First-principles data

Compound, Symmetry, experiment, Method, Remark, Volume [Å^3/atom]
wurtzite HgSe, P63mc, HgSe (F-43m): volume 27.98 Å³/atom (diffraction), PET-OMAD-S+D3(BJ) (machine-learned potential), -, 27.9
AlLiP2S6, #15, -, rev-vdW-DF2, -, 20.3
Zn2Fe, #139, -, GGA-PBEsol, -, 12.7
CaPt2AlSi, P4/nmm, -, r2SCAN meta-GGA, -, 17.9
ordered Hg0.5Zn0.5Se0.5Te0.5, #31, -, r2SCAN meta-GGA, -, 28.5
Ru3CoCr12, #202, -, r2SCAN meta-GGA, -, 11.8
Sr2Ba5, #166, -, SevenNet-0 (machine-learned potential), -, 57.0
Ni2Mn, #141, -, MEAM (force field), -, 11.4
ordered Cd0.75Zn0.25S0.25Se0.75, #38, -, PET-OMat-S+D3(BJ) (machine-learned potential), -, 26.2
NiNb2S4Se2, C2/m, -, r2SCAN+D3(BJ), -, 19.6
Ir2YO6, #162, -, r2SCAN meta-GGA, not the ground state, 12.5
hexagonal YH3O3, #176, volume 8.59 Å³/atom (diffraction), DFT-LDA, -, 8.0
CoZrSi3, #65, -, r2SCAN meta-GGA, -, 14.8
AlZn2Cu, #139, -, GGA-PBEsol, -, 13.6
SnPb2S3, #59, -, r2SCAN meta-GGA, -, 26.6
CoPd2K2S4, #69, -, r2SCAN meta-GGA, -, 22.9